Hf2CrMn3 [R-3m], -1.5% uniaxial strain along [1-100] by MACE-MPA-0 (machine-learned potential) -> atomic volume 14.5 A^3/atom
CaZrSiGeO₇ [P1] by rigid-ion Morse (force field) -> atomic volume 13.1 A^3/atom
PbHfO3 [R3c] by SevenNet-0 (machine-learned potential) -> atomic volume 14.4 A^3/atom; vs measured: PbHfO3 (Pbam): volume 14.12 Å³/atom (diffraction)
AuAlS₂ [Ibam] by r2SCAN+D3(BJ) -> atomic volume 21.2 A^3/atom